First-principles data

Task: estimate the rVV10 result for LaAgSb2 (P4/nmm).
Answer: E_f -0.69 eV/atom

Task: estimate the r²SCAN+D4 result for CeRhIn5 (P4/mmm).
Answer: E_f -0.56 eV/atom

Experimentally, BiSBr (Pnma) has a formation enthalpy of -168 kJ/mol (give or take 0.02, at 298 K, from decomposition pressures).
Q: What does r²SCAN, corrected for spin-orbit coupling give for demicheleite-(Br) (BiSBr)?
A: The E_f is -0.53 eV/atom.

When FeBr2 (P-3m1) is measured, the formation enthalpy is -249.8 kJ/mol (298 K).
Task: estimate the r²SCAN+D3 result for FeBr₂ (P3̄m1, trigonal) (remark: D3 may have made this false).
Answer: E_f -0.73 eV/atom

Q: What does vdW-DF-cx give for HgGdCsSe₃ (Cmcm, orthorhombic)?
A: The E_f is -1.28 eV/atom.

Q: What does vdW-DF-cx give for Ta₅Ge₃ (I4/mcm, tetragonal)?
A: The E_f is -0.42 eV/atom.

Experiment gives ZnSe (F-43m) a formation enthalpy of -170 kJ/mol (give or take 0.022, at room temperature, by oxide-melt solution calorimetry).
Q: What does GGA-PBEsol give for zinc-blende ZnSe (F-43m)?
A: The E_f is -0.67 eV/atom.

When PbRh (P6/mmm) is measured, the formation enthalpy is -33 kJ/mol (high-temperature direct synthesis calorimetry).
Q: What does r²SCAN+D3 give for PbRh (P6/mmm, hexagonal)?
A: The E_f is -0.14 eV/atom.

Task: estimate the BLYP result for Hg₃Tl₂S₄ (C2/c, monoclinic) (remark: it relaxed far from the starting structure).
Answer: E_f -0.17 eV/atom

Measurements on TaB2 (P6/mmm) find a formation enthalpy of -50.2 kcal/mol.
Task: estimate the PET-MAD (a learned potential that was trained on r²SCAN), at its own relaxed structure and not DFT's result for AlB2-type TaB₂.
Answer: E_f -0.70 eV/atom

When Fe2NiO4 (trevorite, Fd-3m) is measured, the formation enthalpy is -1070.5 kJ/mol (298 K).
Q: What does r²SCAN+D3 give for inverse spinel Fe₂NiO₄ (Imma, orthorhombic) (remark: D3 may have made this false)?
A: The E_f is -1.60 eV/atom.

Experimentally, FePt3 (Pm-3m) has a formation enthalpy of -82.6 kJ/mol (give or take 0.024).
Q: What does BEEF-vdW give for L12 FePt3 (Pm-3m)?
A: The E_f is -0.21 eV/atom.

As measured, NaF (Fm-3m) has a formation enthalpy of -136.3 kcal/mol (NaCl structure, 298 K).
Task: estimate the B3LYP result for rock-salt NaF (Fm-3m).
Answer: E_f -2.97 eV/atom

Experiment gives Sb2Te3 (R-3m) a formation enthalpy of -56.5 kJ/mol (rhombohedral, 298 K).
Q: What does r²SCANh give for rhombohedral Sb2Te3 (R-3m)?
A: The E_f is -0.12 eV/atom.

Q: What does HSEsol give for VAgCs₂S₄ (Fddd, orthorhombic)?
A: The E_f is -1.10 eV/atom.

Task: estimate the revPBE+D3 result for Pb₂V₃O₁₈Se₅ (Pnma, orthorhombic) (remark: D3 may have made this false).
Answer: E_f -1.27 eV/atom

As measured, Pd2Si (P-62m) has a formation enthalpy of -240 kJ/mol (298 K).
Q: What does rev-vdW-DF2 give for hexagonal Pd₂Si?
A: The E_f is -0.68 eV/atom.

Experiment gives LuN (Fm-3m) a formation enthalpy of -339 kJ/mol (rock salt).
Task: estimate the PBE0 result for rock-salt LuN.
Answer: E_f -1.88 eV/atom

Q: What does BEEF-vdW, with its ensemble's spread give for B11 AgZr?
A: The E_f is -0.10 eV/atom.

As measured, Na2O2 (P-62m) has a formation enthalpy of -510.9 kJ/mol (298 K).
Task: estimate the B3LYP result for Na2O2 (P-62m).
Answer: E_f -1.22 eV/atom

As measured, TmAs (Fm-3m) has a formation enthalpy of -72.8 kcal/mol (NaCl structure).
Task: estimate the BEEF-vdW result for rock-salt TmAs (Fm-3m).
Answer: E_f -1.47 eV/atom

Q: What does r²SCAN give for Li2In2SiSe6 (Cc)?
A: The E_f is -0.91 eV/atom.

In the lab, Pb3Zr5 (P63/mcm) shows a formation enthalpy of -404 kJ/mol (give or take 0.032, by direct synthesis calorimetry).
Task: estimate the BLYP result for Pb₃Zr₅ (P6₃/mcm, hexagonal).
Answer: E_f -0.16 eV/atom

Q: What does BLYP give for L21 AlHfPd₂?
A: The E_f is -0.80 eV/atom.